Computed values

Li2VO3 (C2/c) by a learned potential, quasi-harmonic to first order, on a structure that the potential relaxed and DFT didn't => average linear thermal expansion coefficient at room temperature (machine-learning potential) 14.3 ppm/°C, average coefficient of linear thermal expansion between 300 and 1000 K from a machine-learned interatomic potential 17.6 ppm/°C, average Grüneisen parameter at room temperature from a machine-learning potential 1.23, α_V K_T (300 K, ML potential) 3.66 MPa/K
(1 1 0)-oriented LaAcAl2O6 surface (Fm-3m) by DFT (r2SCAN) (remark: may be polar) => surface energy per unit area 4.39 J/m2
Gd2ZnAs2O (R-3m) by LAK => calculated smallest direct gap 1.08 eV
(01-12)-oriented tritungsten carbide surface (R-3c) by DFT (r2SCAN) => surface energy per unit area 3.09 J/m2
Hf2IrAl3 (R-3m) by DFT (r2SCAN) => magnetic moment per atom 0.00 Bohr magnetons per atom
Zn2GaAl3 (P63/mmc) by DFT (r2SCAN) => ω_p,mid/ω_p,max (principal values) 1, solar absorptance α_s (flat surface) 10 %, visible light transmission (VLT) at 10 nm film thickness 8 %, localised surface plasmon Q factor (−ε_1/ε_2) for 633 nm light 2.64, spectral reflectance at 633 nm 92 %, difference in reflectivity between polarization directions at a wavelength of 633 nm 1 points
KIn2Sb2 (R-3m) by r²SCAN+rVV10 => V/N 35.2 Å³/atom
AgZnIn4 (P4/nbm) by r²SCAN, for the best-conducting or the mean polarisation => E_pl of the lowest plasmon mode (best-conducting or average polarization) 10.97 eV
Ti2V7Ag3Cd4 (P4/mmm) by DFT-PBEsol => formation energy -0.03 eV per atom
ThSn2O6 (Pca21), wavelength: 248, thickness: 2000, diameter: 80, bias: 5, gap: HSE06, bands: semilocal by a photodiode's simulation (drift-diffusion, with HSE06's gap and AMSET on r²SCAN's bands) => photodiode 3 dB bandwidth 5.01 GHz, quantum efficiency at a wavelength of 248 nm 100 %, bandwidth × quantum efficiency 5.01 GHz, photocurrent density at saturation 512.6 A/cm²
ZrSn2Se4 (R-3m), (0001) surface by r²SCAN+rVV10 => surface energy per unit area 0.14 J/m2
MgZnB24C4 (Imm2), temperature: 300 by Boltzmann equation in r²SCAN => lattice thermal conductivity (κ_xx + κ_yy + κ_zz)/3 at room temperature in r2SCAN 16.7 W/(m K), smallest principal value of the lattice thermal conductivity tensor at room temperature from the Boltzmann transport equation with r²SCAN 8.74 W/(m K), r2SCAN Boltzmann-transport lattice thermal conductivity anisotropy (highest/lowest direction) at room temperature 2.63, r2SCAN BTE mode-averaged phonon linewidth normalized by frequency at room temperature 1.36 %, ratio of coherence conductivity κ_c to total lattice thermal conductivity κ_L at room temperature (BTE with the r2SCAN functional) 3.42 %
ZnSi2CN2 (I-4m2) by DD-r²SCANH with spin-orbit coupling => calculated band-gap energy 3.79 eV
BeGa4Se7 (P1) by HSEsol => formation energy -0.72 eV per atom
Sr3RuO5 (P4/mbm), double counting: following, bands: r2scan, kelvin: 600, wavelength: 633 by r²SCAN+DMFT at 600 K with no U on the anions, paramagnetic => energy of the lowest-lying plasmon mode within DMFT (polarisation-averaged or polarised along the best-conducting direction) 1.40 eV
ScHfInN (P63mc) by DFT-PBEsol => formation energy -1.26 eV per atom
AcScO3 (R-3c), (02-21) surface by DFT (r2SCAN) => surface energy per unit area 1.44 J/m2
ScMg2Ti4C2 (R-3m) by DFT (r2SCAN) => formation energy -0.48 eV per atom
CsSr2As (R-3m) by r²SCAN+rVV10 => V/N 55.0 Å³/atom
sapphire (aluminium oxide) by Boltzmann equation in r²SCAN => r2SCAN Boltzmann-transport lattice thermal conductivity anisotropy (highest/lowest direction) at room temperature 1.10, smallest principal value of the lattice thermal conductivity tensor at room temperature from the Boltzmann transport equation with r²SCAN 34.67 W/(m K), mean phonon Γ/ω (r2SCAN, 300 K) 0.7 %, r2SCAN BTE lattice thermal conductivity at room temperature, averaged over x, y and z 35.85 W/(m K); vs experimental value: thermal conductivity = 29 W/(m K) (density 3800 kg/m3)
HfMo6S8 (P1) by DFT (r2SCAN) => formation energy -0.96 eV per atom
Tl2SrTiS4 (P21212) by hybrid DFT (HSE06) => calculated band-gap energy 2.67 eV
antifluorite cuprous telluride by DFT (r2SCAN) => formation energy 0.09 eV per atom; vs experimental value: Cu2Te (phase not stated): formation enthalpy = -10 kcal/mol (298 K)
silver chromium disulfide (R3m) by DFT (r2SCAN) => maximum local magnetic moment 2.76 μB, magnetisation μ_0M 0.00 T, min(E_non-FM) − E_FM -3 meV per magnetic atom; vs experimental value: ordered moment = 2.66 μB (for Cr, at 1.5 K, by neutron diffraction, on a powder)
MgGaAsS (R3m) by DFT (r2SCAN) => formation energy -0.97 eV per atom
(2 1 1)-oriented Nb3W surface (Fm-3m) by DFT (r2SCAN) => surface energy per unit area 2.84 J/m2
Na2ZnSnSe4 (I-42m) by DFT (r2SCAN) => V/N 24.3 Å³/atom
ZnGa4P4S (Imm2) by r²SCAN+rVV10 => G 52 GPa, elastic modulus (E) 130 GPa
Dy2ScAlTeSe5 (Cm) by r²SCAN+D4 => V/N 23.7 Å³/atom
Zn2MnO3 (Cc), start: HSE06 by spin-polarised G0W0 from HSE06 => HSE06+G0W0 offset of the lowest empty d level above the conduction band minimum 4.38 eV
K2TlSbTe3 (P213) by DFT-PBEsol => K_0 14 GPa
LiCu2Bi7Sb2 (R3m) by r²SCAN+rVV10 => ρ 8.77 g/cm3, E_hull (compound itself excluded from the hull) 83 meV/atom, E_coh 2.78 eV per atom, density of states at the Fermi level 0.183 per eV per atom